Simulation summary

We ran PET-OMat-S (machine-learned potential) on a Zn dopant on an Al site (Zn_Al) (12-fold site) in orthorhombic Y3Ti3Al2C2 (space group Cmm2) (sublattice concentration 1/6) and found that its substitutional energy is 0.50 eV.
We ran PBE+rVV10L on HfZr3C2N2 (space group C2) (remark: doubtful: it includes the strain energy of another functional's geometry) and found that its enthalpy of mixing ΔH_mix from the I4/mmm end members HfZr3N4 and HfZr3C4 is -56.07 meV per atom.
We ran EAM (force field) on hexagonal TiCu (space group P-6m2) (remark: doubtful: it relaxed to a cell whose proportions differ from the given one's by over 8%) and found that its bulk modulus is 97 GPa.
When AlBiO3 (space group R-3) is calculated with HSE03, the calculated bandgap energy is 3.90 eV.
When trigonal Sn2GeSi (space group P3m1) is calculated with DFT (PBEsol) (remark: doubtful: it includes the strain energy of another functional's geometry), the formation enthalpy is 0.19 eV/atom.
When the orthorhombic CaMgF4(010) surface (space group Cmmm) (3.6 Å thick film) is calculated with DFT (PBE), the IP is 6.77 eV.
When orthorhombic Sn2GeSiO8 (space group Pmmm) is calculated with MACE-MPA-0 (machine-learned potential), the formation enthalpy is -1.90 eV/atom.
We ran HSE06 hybrid DFT on wurtzite tin carbide and found that its calculated bandgap energy is 1.90 eV.
We ran DFT (PBEsol) on the C54 titanium digermanide(010) surface (space group Fddd) (8.5 Å thick film) and found that its surface energy per unit area is 1.55 J/m2.
We ran MACE-MPA-0 (machine-learned potential) on rhombohedral PbHgS2 (space group R3m) and found that its formation enthalpy is -0.26 eV/atom.
When the MnP-type chromium phosphide(010) surface (9.1 Å thick film) is calculated with DFT (PBEsol) (remark: doubtful), the mean NN distance is 2.245 Å, the distance between the top and bottom atomic planes of the slab is 7.557 Å and the separation of the closest pair of atoms is 2.180 Å.
We ran DFT (PBEsol) on the (110) surface of PtNiSi (space group F-43m) (7.8 Å film) and found that its electron work function is 5.07 eV.
When a Bi dopant on a Sb site (Bi_Sb) in beta-AgMgSb (sublattice concentration 1/8) is calculated with PET-OMat-S (machine-learned potential), the substitutional energy is 0.18 eV.
Measurements on NiSi (Pnma) find a volume of 12.10 Å³/atom (diffraction). When B20 NiSi (space group P213) is calculated with DFT (PBEsol), the cell volume per atom is 11.2 Å³/atom.
We ran PBEsol+D3 on CdIn2S4 (space group Fd-3m) and found that its formation enthalpy is -0.74 eV/atom.
When tetragonal Ba2SrPbHf4O12 (space group I4/mmm) is calculated with vdW-DF-C09, the calculated bandgap energy is 3.69 eV.
We ran MACE-MPA-0 (machine-learned potential) on a neutral Ge-site vacancy (V_Ge) (site 15 of 15) in monoclinic Ge15Si (space group Pm) (supercell size: 32 atoms, chemical potential limit: Si-rich) and found that its formation energy is 1.91 eV.
When the hexagonal ScHfSi(10-10) surface (space group P63/mmc) (16.1 Å thick film) is calculated with DFT (PBE), the electron work function is 3.41 eV.
We ran HSE06@PBE on the (010) surface of Ge4S2SeTe (space group Cm) (9.9 Å film) and found that its conduction band minimum below the vacuum level is 3.87 eV.
We ran r2SCAN+SOC on a neutral Rb-on-Ba antisite (Rb_Ba) (site 1 of 2) in hexagonal RbKBa6 (space group P-6m2) (vs. pure elements, 24 atoms/cell) (remark: doubtful: it includes the strain energy of another functional's geometry) and found that its formation energy is 0.19 eV.
We ran r2SCAN+rVV10 on InGaNAs (space group P3m1) (remark: doubtful: it includes the strain energy of another functional's geometry) and found that its formation enthalpy is -0.24 eV/atom.
When tetragonal HfZrN2 (space group P4/mmm) (with +1% equibiaxial strain applied parallel to (001)) is calculated with revPBE, the near-Fermi-level density of states (DOS, window half-width ≈ 0.4 eV) is 0.317 states/eV per atom.
When an atomically thin sheet of rhombohedral GeSb2SeTe3 (space group R3m) (number of layers: 1) is calculated with rev-vdW-DF2, the mean NN distance is 2.924 Å, the distance between the outermost atomic planes is 10.88 Å and the unit cell dimension a is 4.179 Å.
We ran DFT (PBE) on the (010) surface plane of orthorhombic Ca2PbO4 (calcium plumbate) (space group Pbam) (14.6 Å thick film) (remark: doubtful: it includes the strain energy of another functional's geometry) and found that its surface energy per unit area is 1.15 J/m2.